Simulation summary

Task: estimate the PBE+U result for K$_3$Mn$_2$O$_4$ in Fddd.
Answer: net spin moment 1.00 μB/atom

Q: What does PBE give for CdMnO$_2$ in R-3m (biaxial ε$_∥$ = -1.2%, (0001) plane)?
A: The net spin moment is 1.24 μB/atom.

Q: What does LDA (VWN) give for a sheet of MnTe (on the lattice of CuTe)?
A: The net spin moment is 0.72 μB/atom.

Q: What does r²SCAN give for MgCr$_4$Te$_8$ in R-3m?
A: The net spin moment is 0.85 μB/atom.

Q: What does r²SCAN give for ZnMnSSe in R3m?
A: The net spin moment is 0.00 μB/atom.

Q: What does LDA give for hexagonal ReVS2Se2 in P-6m2, #187?
A: The net spin moment is 0.00 μB/atom.

Q: What does LDA give for CoNiCu in P3m1 (biaxial ε$_∥$ = +0.75%, (10-10) plane)?
A: The net spin moment is 0.65 μB/atom.

Task: estimate the PBE result for SrRuO$_3$ in Imma.
Answer: net spin moment 0.39 μB/atom
In experiments on SrRuO3 (orthorhombic distorted perovskite (GdFeO3 type), Pnma), the saturation moment per atom is 0.28 μB (high-field magnetization).

Task: estimate the r²SCAN result for Li2MgMn3O8 in R-3m (+2.4% uniaxial strain along [0001]).
Answer: net spin moment 0.64 μB/atom
When Li2MgMn3O8 (P4332) is measured, the net moment is 0.643 μB/atom (roughly, at 1.8 K, by magnetisation measurements, on a polycrystal).

Q: What does r²SCAN give for Mn$_2$NiAuSb$_2$ in R3m?
A: The net spin moment is 1.50 μB/atom.

Q: What does PBE give for L12 Pd3Fe in Pm-3m?
A: The net spin moment is 1.08 μB/atom.
When Pd3Fe (Pm-3m) is measured, the saturation moment per atom is 0.975 μB (Cu3Au type (L1_2)).

Q: What does PBE give for RuMoWTiO8 in Pm?
A: The net spin moment is 0.02 μB/atom.

Q: What does AM05 give for PdCo in R-3m (biaxial ε$_∥$ = -0.75%, (0001) plane) (remark: not the ground state)?
A: The net spin moment is 0.00 μB/atom.
As measured, unstrained PdCo (Fm-3m) has a saturation moment per atom of 1.16 μB (extrapolated to 0 K and infinite field, magnetic induction).

Task: estimate the PBE result for Fe$_5$Mo$_3$ in Im-3m (biaxial ε$_∥$ = +1.2%, (111) plane).
Answer: net spin moment 1.21 μB/atom

Q: What does PBEsol give for TlFeO3 in R-3c?
A: The net spin moment is 0.63 μB/atom.

Task: estimate the PBE+U result for K2V2B2O7 in P-31c.
Answer: net spin moment 0.00 μB/atom